The (100) surface plane of AcHO2 (P21, No. 4) (4.2 Å film) was studied in optB86b-vdW, where its VBM depth below vacuum equals 4.71 eV. Within optB86b-vdW, Pb incorporated on the In sublattice (Pb_In) (6-fold site) in hexagonal zinc thioindate (P-3m1, No. 164) (1 in 12) (remark: doubtful) is found to have a net μ_spin per cell of 0.334 μB and a largest on-site spin moment of 0.051 μB. Experiment gives MgVO3 (Cmmm) a volume of 13.88 Å³/atom (diffraction). the magnesium vanadium oxide MgVO3 (Cmcm, No. 63) was studied in CHGNet 0.3.0 (machine-learned potential), where its mean atomic volume equals 14.5 Å³ per atom. The (100) surface plane of barium palladium phosphide BaPdP (I41md, No. 109) (6.6 Å film) was studied in TM (remark: doubtful: it includes the strain energy of another functional's geometry), where its surface formation energy equals 1.04 J m⁻².